hybrid DFT (HSE06) predicts that an Ag-on-Mg substitution (site 1 of 2) in β-magnesium molybdate (1 in 4) has a calculated widest DOS gap near the Fermi level EF of 2.475 eV, a calculated electronic gap between occupied and empty levels of 1.771 eV, a net spin magnetic moment per cell of 1 μB and a maximum atom-resolved spin moment of 0.556 μB. In experiments on MgMoO4 (C2/m), the optical gap is 4.97 eV (the energy at which the edge's Urbach tails converge, from 100 to 500 K, by optical absorption, on a single crystal). r2SCAN+D3(BJ)-ATM gives a neutral B monovacancy (site 2 of 5) in Ga2AlB5N8 (Pm) (32-atom cell) a net spin magnetic moment per cell of 1 μB and a maximum atom-resolved spin moment of 0.434 μB. r2SCAN+rVV10 predicts that a neutral Ba-on-Zn antisite in BaZnCr2O8 (R-3) (48-atom cell, from the pure elements) has a defect formation enthalpy ΔHf of -2.44 eV. DFT (r2SCAN) predicts that Hf3NbRh12 (Im-3m) has a density of states within about 0.4 eV of the Fermi energy of 0.764 states/eV per atom and an energy relative to the composition-weighted average of NbRh3 and HfRh3 in their Pm-3m forms of -7.632 meV atom⁻¹. vdW-DF-cx gives Sr3Zn8Ga3 (P-1) a density of states within about 0.4 eV of the Fermi energy of 0.415 states/eV per atom. hybrid DFT (HSE06) predicts that a (010) film of Al5P3As2 (about 8 Å thick ({110} on the underlying cubic axes)) has an ionization potential of 6.11 eV. SG4 predicts that the (100) surface of CaZnAs (C2/m) (9.8 Å film) has a calculated band gap of 0.00 eV. r2SCAN+rVV10 gives a Cr-on-W substitution (next to 6 S) in WMoS2Se2 (P-6m2) (1 in 6) a ΔE_sub of 0.97 eV. DFT (r2SCAN) gives a neutral O interstitial in NbFeB4 (P6/mmm) (24-atom cell) a density of states within about 0.4 eV of the Fermi energy of 0.332 states/eV per atom. DFT (PBEsol) predicts that stannite Cu2HgSiTe4 (I-42m) has a mean atomic volume of 27.5 Å3/atom. PET-OMAD-S (machine-learned potential) predicts that PdAl3 (Pnma) has a mean atomic volume of 16.1 Å3/atom. PET-OMat-S (machine-learned potential) predicts that a neutral Ni monovacancy in NiSn2 (Fm-3m) (24-atom cell, Ni-rich) has a defect formation enthalpy ΔHf of 0.82 eV. DFT (PBEsol) gives Cu4Al2InGaO8 (C2/m) a bulk modulus B of 164 GPa. SevenNet-0 (machine-learned potential) gives a S-on-Br substitution in Cs2MoBr6 (Fm-3m) (1 in 24) a ΔE_sub of 0.81 eV. hybrid DFT (HSE06) gives a neutral Zn-on-Y antisite in YZnIn6 (P4/mmm) (32-atom cell, from the pure elements) (remark: doubtful: it includes the strain energy of another functional's geometry) a defect formation enthalpy ΔHf of 2.32 eV. PET-OMat-S (machine-learned potential) predicts that the (1 1 0) face of CrIrGa2 (Fm-3m) (4.3 Å film) has a surface energy per unit area of 1.20 J/m².